Calculated properties

orthorhombic Y2RuPtZn (Imm2, #44) | PET-OMat-S (machine-learned potential) | mean atomic volume 20.4 Å3/atom
Cu2CdSnSSe3 (Cm) | MACE-MPA-0 (machine-learned potential) | mean atomic volume 24.4 Å3/atom
wurtzite InSb (P6_3mc, #186), +0.75% uniaxial strain along [0001] | PET-OMat-S (machine-learned potential) | mean atomic volume 36.7 Å3/atom [experimental value: unstrained InSb (F-43m): volume 33.98 Å³/atom (diffraction)]
CaNiPdSi2 (I-4m2) | HSE06 | mean atomic volume 16.3 Å3/atom
B2AsSb (R3m), +2.4% biaxial strain in the (0001) plane | PET-MAD-S 1.6 (machine-learned potential) | mean atomic volume 16.5 Å3/atom
trigonal Pd3AuInSn (P3m1, #156) | N12 | mean atomic volume 16.9 Å3/atom
rhombohedral Hg4CdSeTe4 (R3m, #160) | PBEsol | mean atomic volume 33.3 Å3/atom
trigonal Sc3Te2Se (P-3m1, #164), -3% uniaxial strain along [0001] | PBEsol | mean atomic volume 22.6 Å3/atom
trigonal LiSrCuF6 (P312, #149), +0.75% uniaxial strain along [1-100] | SevenNet-0 (machine-learned potential) | mean atomic volume 13.7 Å3/atom
tetragonal Sr2Mg2SiGe (P4mm, #99), -0.75% uniaxial strain along [110] | HSE06 | mean atomic volume 25.9 Å3/atom
trigonal CaTc2O8 (P-3m1, #164) | HSE06+D3 (remark: doubtful: it relaxed to a cell whose proportions differ from the given one's by over 8%) | mean atomic volume 16.8 Å3/atom
Bi2Sb4O8Se (P-1) | MACE-MPA-0 (machine-learned potential) | mean atomic volume 20.9 Å3/atom
rhombohedral SrNiF6 (R-3m, #166), -3% biaxial strain in the (11-20) plane | PBEsol | mean atomic volume 11.8 Å3/atom [experimental value: unstrained SrNiF6 (R-3m): volume 12.02 Å³/atom (diffraction)]
monoclinic TeO2 (C2, #5), at 6 GPa | BEEF-vdW | mean atomic volume 14.2 Å3/atom [experimental value: TeO2 (P41212) at ambient pressure: volume 14.70 Å³/atom (diffraction)]
monoclinic InBiS (C2/m, #12) | LDA | mean atomic volume 27.9 Å3/atom
MoW3O12 (Pm), +0.8% biaxial strain in the (001) plane | HSE06 | mean atomic volume 14.0 Å3/atom
tetragonal Na2LiTaS4 (P-42m, #111), +1% uniaxial strain along [100] | PET-OMat-S+D3(BJ) (machine-learned potential) | mean atomic volume 34.3 Å3/atom
Hf2Zr4Ga3O3 (P1) | r²SCAN | mean atomic volume 15.7 Å3/atom
monoclinic InNbO4 (P2/c, #13), at 4 GPa | CHGNet 0.3.0 (machine-learned potential) | mean atomic volume 12.3 Å3/atom [experimental value: InNbO4 (P2/c) at ambient pressure: volume 11.96 Å³/atom (diffraction)]
ScZnInO4 (Imma) | r2SCAN+D3(BJ) | mean atomic volume 12.2 Å3/atom
Ag2CdSnSe3S (Pm) | HISS (remark: doubtful: this method may have relaxed the cell to another structure than the given one) | mean atomic volume 27.7 Å3/atom
fcc Cu | HSE06 | mean atomic volume 11.9 Å3/atom [experimental value: volume 11.49 Å³/atom (180 K, diffraction)]
monoclinic Cs2KRbAu2P2 (Pm, #6) | HSE06 | mean atomic volume 33.1 Å3/atom
half-Heusler TiCoAs (F-43m, #216), at 8 GPa | PET-OMat-S+D3(BJ) (machine-learned potential) | mean atomic volume 13.6 Å3/atom
Pb3Ge2S2Se3 (R3m) | PBEsol | mean atomic volume 24.5 Å3/atom
rhombohedral KAg4NBr2 (R-3m, #166) | PBEsol | mean atomic volume 22.4 Å3/atom
β-HfMo2O8 (C2/c, #15), +3% uniaxial strain along [100] | HSE06 | mean atomic volume 13.0 Å3/atom
cubic LiVOsGe (F-43m, #216) | r²SCAN | mean atomic volume 13.1 Å3/atom
cubic Ca2NF (Fd-3m, #227) | PET-MAD-S 1.6 (machine-learned potential) | mean atomic volume 15.4 Å3/atom
CsCl-type LuHg (Pm-3m, #221) | LDA | mean atomic volume 22.4 Å3/atom [experimental value: volume 23.46 Å³/atom (diffraction)]
orthorhombic VRh (Cmmm, #65) | HSE06 | mean atomic volume 13.2 Å3/atom [experimental value: VRh (P4/mmm): volume 13.58 Å³/atom (diffraction)]
monoclinic Pb4AtI7 (Cm, #8) | BEEF-vdW | mean atomic volume 48.5 Å3/atom